{"formula": "CoPtCu", "sg": "P3m1, no. 156", "case": "(0001) in-plane biaxial strain of +1.6%", "xc": "LDA", "N(E) within ~0.2 eV of E_F [states/eV per atom]": 0.989, "mean Fermi velocity ⟨v_F⟩ [10⁵ m/s]": 3.475, "spin polarization near E_F [%]": -62.19, "largest atomic spin magnetic moment [Bohr magnetons]": 1.703}
{"formula": "t-zirconium oxide", "xc": "r2SCAN", "computed band gap [eV]": 4.60, "measured": "band gap 5.8 eV (tetragonal)"}
{"formula": "Hf3W3Ga2", "sg": "R32, no. 155", "case": "(0001) in-plane biaxial strain of +0.5%", "xc": "PBE", "unit-cell parameter a [Å]": 7.462, "lattice parameter c [Å]": 8.924, "mass per unit volume [g/cm3]": 14.20, "average distance from each atom to its closest neighbor [Å]": 2.682, "distance from gallium to the closest atom in its first coordination shell [Å]": 2.863, "longest Ga–neighbour distance in the first coordination sphere [Å]": 3.024}
{"formula": "Ni2O2Se", "sg": "I4_1md, no. 109", "case": "under 4.5 GPa pressure", "xc": "r2SCAN", "average volume per atom [A^3/atom]": 11.9}
{"formula": "Cd4SSeTe2", "sg": "P3m1, no. 156", "case": "(0001) in-plane biaxial strain of +1.5%", "xc": "PBEsol", "remark": "doubtful: the gap is so narrow that the bands may be crossed or inverted", "computed minimum vertical band gap [eV]": 0.097}
{"formula": "MgZnIn4O8", "sg": "F-43m, no. 216", "case": "-3% biaxial strain in (001), no Poisson relaxation", "xc": "PBE", "total energy per atom referenced to zero strain [meV/atom]": 24.57, "average in-plane stress (σ_xx + σ_yy)/2 (tensile > 0) [GPa]": -10.17}
{"formula": "GeTa4C4Sn", "sg": "P3m1, no. 156", "xc": "AM05", "computed band gap [eV]": 0.00}
{"formula": "wurtzite beryllia", "sg": "P6_3mc, no. 186", "xc": "WC", "computed minimum vertical band gap [eV]": 7.485, "measured": "band gap 10.4 eV"}
{"formula": "RbCdSb", "sg": "P4/nmm, no. 129", "case": "(001) in-plane biaxial strain of +2.4%", "xc": "r2SCAN", "average volume per atom [A^3/atom]": 35.5}
{"formula": "Sc2GaAlO6", "sg": "R3, no. 146", "xc": "PBE", "remark": "doubtful", "hole eff. mass (directional harmonic avg.) [m0]": 1.295}
{"formula": "CdHgSbCl", "sg": "P3m1, no. 156", "xc": "PBE", "N(E) within ~0.2 eV of E_F [states/eV per atom]": 0.229, "mean Fermi velocity ⟨v_F⟩ [10⁵ m/s]": 3.649}
{"formula": "tripotassium antimonide (K3Sb)", "sg": "P6_3/mmc, no. 194", "xc": "LDA", "average volume per atom [A^3/atom]": 39.2, "measured": "volume 42.02 Å³/atom (diffraction)"}